Formula & Space group & Case & Functional & Remark & Result & experiment \\
\hline
MoCo & - & (101) film, about 8 Å thick ({111} on the underlying cubic axes) & PBEsol & - & lattice parameter a 2.615 Å; lattice constant b 4.495 Å; mean nearest-neighbour distance 2.501 Å; z$_{max}$ − z$_{min}$ of the atomic positions 6.242 Å & - \\
tetragonal LaOBiS$_{2}$ & - & - & MACE-MPA-0+D3(BJ) (machine-learned potential) & - & average volume per atom 22.3 Å3/atom & - \\
hcp Tl & - & substitutional indium impurity, substituted fraction x = 1/36 & PBEsol & - & density of states within about 0.4 eV of the Fermi energy 0.433 states/eV per atom & - \\
AlB$_{2}$N$_{3}$ & - & freestanding sheet & PBEsol & - & E$_{vac}$ − E$_{VBM}$ 5.51 eV & - \\
Ni$_{2}$PtPdGe$_{2}$Si$_{2}$ & Pm, no. 6 & - & PBEsol & - & density of states within about 0.4 eV of the Fermi energy 0.291 states/eV per atom; energy of mixing ΔE$_{mix}$ (reference states: PdNiGeSi and PtNiGeSi, both in space group Pmn21) -0.360 meV per atom & - \\
K & - & thin (001)-oriented layer, thickness ~8 Å, Li replacing the outermost K atoms & rSCAN & - & work function Φ 2.84 eV & - \\
WSSe & R3m, no. 160 & freestanding sheet, 1 ML & PBE & - & calculated E$_{g}$ 1.79 eV & WSSe (R3m): optical gap = 1.84 eV (film, 1 layer, photoluminescence band centre) \\
MgSiP2 & Pna21 & (010) surface, 12.1 Å film & r2SCAN+rVV10 & - & calculated E$_{g}$ 1.92 eV & bulk MgSiP2 (chalcopyrite, I-42d): band gap = 2.34 eV (UV-vis-NIR transmittance) \\
Nb$_{3}$Hf$_{3}$C$_{5}$ & Cm, no. 8 & substitutional boron impurity at the carbon site (site 1 of 3), dopant: B, 20% & PBE & - & lattice parameter a 5.621 Å; lattice constant b 9.747 Å; c 5.621 Å; average distance from the dopant site to its 6 nearest neighbors 2.306 Å; volume change per atom 1.638 % & - \\
Ti & Fm-3m & (111) surface, 9.5 Å film & PBE & - & density of states within about 0.2 eV of the Fermi energy 2.012 states/eV per atom & - \\
Al4P3As & I212121 & - & GFN1-xTB (tight binding) & - & highest Γ-point phonon frequency of the simulation cell 417.6 cm⁻¹ & - \\
SnGe$_{2}$WO$_{8}$ & Cmm2, no. 35 & substitutional boron impurity at the germanium site (site 2 of 2), substituted fraction x = 1/4 & PBE & doubtful: it includes the strain energy of another functional's geometry & substitutional energy -1.03 eV & - \\
TiAg & P4/nmm & (100) surface, 8.5 Å film & optB86b-vdW & - & density of states within about 0.2 eV of the Fermi energy 0.835 states/eV per atom & - \\
alpha-quartz GeO2 & P3121 & (0001) surface, 11.5 Å film & PBE+D3(BJ) & - & E$_{vac}$ − E$_{VBM}$ 8.31 eV & - \\
PtLi & P$\bar{6}$m2, no. 187 & (11$\bar{2}$0) face, 5.5 Å slab & PBEsol & doubtful: it includes the strain energy of another functional's geometry & surface energy σ 1.68 J m-2 & - \\
delta-WN & - & - & r2SCAN & - & density of states within about 0.2 eV of the Fermi energy 0.481 states/eV per atom; ⟨v$_{F}$⟩ 7.434 10⁵ m/s & - \\